Within r²SCAN, Zr$_{4}$IrAl in I422, tetragonal is found to have a plasma frequency of 2.78 eV, a rms Fermi velocity of 2.79 ×10⁵ m/s, a resistivity times mean free path of 19.2 ×10⁻¹⁶ Ω m², a lowest plasma frequency of 1.70 eV, a highest plasma frequency of 4.17 eV and a resistivity times mean free path along best axis of 9.21 ×10⁻¹⁶ Ω m².
Within r²SCAN, Sc$_{2}$Pt$_{9}$Au in P4/mmm, tetragonal is found to have a plasma frequency of 4.66 eV, a rms Fermi velocity of 3.91 ×10⁵ m/s, a resistivity times mean free path of 10.2 ×10⁻¹⁶ Ω m², a lowest plasma frequency of 3.38 eV, a highest plasma frequency of 5.18 eV and a resistivity times mean free path along best axis of 8.67 ×10⁻¹⁶ Ω m².
Within r²SCAN, La$_{7}$Os$_{4}$C$_{9}$ in C2/m, monoclinic is found to have a plasma frequency of 1.24 eV, a rms Fermi velocity of 1.85 ×10⁵ m/s, a resistivity times mean free path of 62.9 ×10⁻¹⁶ Ω m², a lowest plasma frequency of 1.11 eV, a highest plasma frequency of 1.41 eV and a resistivity times mean free path along best axis of 47.3 ×10⁻¹⁶ Ω m².
Within r²SCAN, Th$_{2}$PuP$_{3}$ in Immm, orthorhombic is found to have a plasma frequency of 2.18 eV, a rms Fermi velocity of 3.30 ×10⁵ m/s, a resistivity times mean free path of 36.7 ×10⁻¹⁶ Ω m², a lowest plasma frequency of 2.03 eV, a highest plasma frequency of 2.44 eV and a resistivity times mean free path along best axis of 30.5 ×10⁻¹⁶ Ω m².
LaZrRh in P4/nmm, tetragonal was studied in r²SCAN, where its plasma frequency equals 4.34 eV, its rms Fermi velocity equals 4.27 ×10⁵ m/s, its resistivity times mean free path equals 11.7 ×10⁻¹⁶ Ω m², its lowest plasma frequency equals 4.15 eV, its highest plasma frequency equals 4.70 eV and its resistivity times mean free path along best axis equals 10.9 ×10⁻¹⁶ Ω m².
Within r²SCAN, Sc$_{3}$NiRu$_{2}$In$_{3}$ in P$\bar{6}$2m, hexagonal is found to have a plasma frequency of 3.42 eV, a rms Fermi velocity of 3.19 ×10⁵ m/s, a resistivity times mean free path of 15.4 ×10⁻¹⁶ Ω m², a lowest plasma frequency of 2.93 eV, a highest plasma frequency of 4.24 eV and a resistivity times mean free path along best axis of 11.4 ×10⁻¹⁶ Ω m².
Within r²SCAN, CaY$_{2}$Ni$_{4}$Ga$_{2}$ in C2/m, monoclinic is found to have a plasma frequency of 3.36 eV, a rms Fermi velocity of 3.53 ×10⁵ m/s, a resistivity times mean free path of 17.1 ×10⁻¹⁶ Ω m², a lowest plasma frequency of 2.37 eV, a highest plasma frequency of 4.47 eV and a resistivity times mean free path along best axis of 10.8 ×10⁻¹⁶ Ω m².
NiSnP in P2$_{1}$/c, monoclinic was studied in r²SCAN, where its plasma frequency equals 2.08 eV, its rms Fermi velocity equals 4.31 ×10⁵ m/s, its resistivity times mean free path equals 53.5 ×10⁻¹⁶ Ω m², its lowest plasma frequency equals 1.63 eV, its highest plasma frequency equals 2.67 eV and its resistivity times mean free path along best axis equals 34.6 ×10⁻¹⁶ Ω m².
Ca$_{4}$Ag$_{2}$In in P6$_{3}$/mmc, hexagonal was studied in r²SCAN, where its plasma frequency equals 2.75 eV, its rms Fermi velocity equals 3.28 ×10⁵ m/s, its resistivity times mean free path equals 24.9 ×10⁻¹⁶ Ω m², its lowest plasma frequency equals 2.69 eV, its highest plasma frequency equals 2.86 eV and its resistivity times mean free path along best axis equals 24.6 ×10⁻¹⁶ Ω m².
Within r²SCAN, Ir$_{5}$Ga$_{2}$Si in Pbam, orthorhombic is found to have a plasma frequency of 3.09 eV, a rms Fermi velocity of 4.22 ×10⁵ m/s, a resistivity times mean free path of 23.1 ×10⁻¹⁶ Ω m², a lowest plasma frequency of 2.35 eV, a highest plasma frequency of 4.08 eV and a resistivity times mean free path along best axis of 14.1 ×10⁻¹⁶ Ω m².
SrCaPtAl in R3m, rhombohedral was studied in r2SCAN+rVV10, where its plasma frequency equals 4.09 eV, its rms Fermi velocity equals 5.31 ×10⁵ m/s, its resistivity times mean free path equals 16.8 ×10⁻¹⁶ Ω m², its lowest plasma frequency equals 3.52 eV, its highest plasma frequency equals 4.34 eV and its resistivity times mean free path along best axis equals 15.4 ×10⁻¹⁶ Ω m².
Ni$_{5}$Cu$_{2}$Zn$_{2}$ in P$\bar{1}$, triclinic was studied in r²SCAN, where its plasma frequency equals 4.75 eV, its rms Fermi velocity equals 3.23 ×10⁵ m/s, its resistivity times mean free path equals 9.25 ×10⁻¹⁶ Ω m², its lowest plasma frequency equals 3.83 eV, its highest plasma frequency equals 5.31 eV and its resistivity times mean free path along best axis equals 7.46 ×10⁻¹⁶ Ω m².
Within r2SCAN+rVV10, La$_{2}$SnSe in Cmcm, orthorhombic is found to have a plasma frequency of 2.57 eV, a rms Fermi velocity of 3.46 ×10⁵ m/s, a resistivity times mean free path of 29.3 ×10⁻¹⁶ Ω m², a lowest plasma frequency of 2.15 eV, a highest plasma frequency of 2.96 eV and a resistivity times mean free path along best axis of 22.6 ×10⁻¹⁶ Ω m².
Y$_{3}$Zn$_{9}$Sn$_{2}$ in Immm, orthorhombic was studied in r²SCAN, where its plasma frequency equals 3.97 eV, its rms Fermi velocity equals 5.82 ×10⁵ m/s, its resistivity times mean free path equals 19.7 ×10⁻¹⁶ Ω m², its lowest plasma frequency equals 3.43 eV, its highest plasma frequency equals 4.70 eV and its resistivity times mean free path along best axis equals 15.0 ×10⁻¹⁶ Ω m².
LaMg$_{5}$Cu$_{2}$ in Immm, orthorhombic was studied in r²SCAN, where its plasma frequency equals 5.08 eV, its rms Fermi velocity equals 6.14 ×10⁵ m/s, its resistivity times mean free path equals 12.6 ×10⁻¹⁶ Ω m², its lowest plasma frequency equals 4.35 eV, its highest plasma frequency equals 5.71 eV and its resistivity times mean free path along best axis equals 9.70 ×10⁻¹⁶ Ω m².
Within r²SCAN, Ti$_{2}$CoB$_{2}$ in Cmmm, orthorhombic is found to have a plasma frequency of 3.75 eV, a rms Fermi velocity of 3.70 ×10⁵ m/s, a resistivity times mean free path of 13.9 ×10⁻¹⁶ Ω m², a lowest plasma frequency of 2.71 eV, a highest plasma frequency of 4.39 eV and a resistivity times mean free path along best axis of 10.7 ×10⁻¹⁶ Ω m².
Within r²SCAN, Y$_{3}$Mo$_{2}$N$_{6}$ in I4/mmm, tetragonal is found to have a plasma frequency of 3.88 eV, a rms Fermi velocity of 4.76 ×10⁵ m/s, a resistivity times mean free path of 17.2 ×10⁻¹⁶ Ω m², a lowest plasma frequency of 1.48 eV, a highest plasma frequency of 4.64 eV and a resistivity times mean free path along best axis of 12.2 ×10⁻¹⁶ Ω m².
Within r²SCAN, La$_{3}$Ni$_{2}$Pt$_{13}$ in P6/mmm, hexagonal is found to have a plasma frequency of 4.00 eV, a rms Fermi velocity of 3.97 ×10⁵ m/s, a resistivity times mean free path of 13.3 ×10⁻¹⁶ Ω m², a lowest plasma frequency of 3.85 eV, a highest plasma frequency of 4.28 eV and a resistivity times mean free path along best axis of 11.2 ×10⁻¹⁶ Ω m².
Within r²SCAN, Y3Ir2Al9 in Immm is found to have a plasma frequency of 2.81 eV, a rms Fermi velocity of 4.88 ×10⁵ m/s, a resistivity times mean free path of 33.2 ×10⁻¹⁶ Ω m², a lowest plasma frequency of 2.60 eV, a highest plasma frequency of 3.18 eV and a resistivity times mean free path along best axis of 29.9 ×10⁻¹⁶ Ω m².
Mg$_{13}$Al$_{16}$ in I$\bar{4}$3m, cubic was studied in r²SCAN, where its plasma frequency equals 3.92 eV, its rms Fermi velocity equals 5.19 ×10⁵ m/s and its resistivity times mean free path equals 18.7 ×10⁻¹⁶ Ω m².
Within r²SCAN, Mg$_{6}$ZnSn in P4/mmm, tetragonal is found to have a plasma frequency of 6.80 eV, a rms Fermi velocity of 10.2 ×10⁵ m/s, a resistivity times mean free path of 11.4 ×10⁻¹⁶ Ω m², a lowest plasma frequency of 6.73 eV, a highest plasma frequency of 6.83 eV and a resistivity times mean free path along best axis of 11.3 ×10⁻¹⁶ Ω m².
Within r²SCAN, Sr$_{2}$Au$_{2}$Sn$_{3}$ in Cmcm, orthorhombic is found to have a plasma frequency of 3.52 eV, a rms Fermi velocity of 6.09 ×10⁵ m/s, a resistivity times mean free path of 26.4 ×10⁻¹⁶ Ω m², a lowest plasma frequency of 2.69 eV, a highest plasma frequency of 4.28 eV and a resistivity times mean free path along best axis of 17.5 ×10⁻¹⁶ Ω m².
Within r²SCAN, CuS in F$\bar{4}$3m, cubic is found to have a plasma frequency of 5.91 eV, a rms Fermi velocity of 5.27 ×10⁵ m/s and a resistivity times mean free path of 7.78 ×10⁻¹⁶ Ω m². When CuS (P63/mmc) is measured, the plasma energy is 4.5 eV (nanostructure, Drude fit).
Within r²SCAN, Ta$_{2}$NbPt$_{3}$ in Pmma, orthorhombic is found to have a plasma frequency of 4.81 eV, a rms Fermi velocity of 5.61 ×10⁵ m/s, a resistivity times mean free path of 12.7 ×10⁻¹⁶ Ω m², a lowest plasma frequency of 3.25 eV, a highest plasma frequency of 6.45 eV and a resistivity times mean free path along best axis of 7.74 ×10⁻¹⁶ Ω m².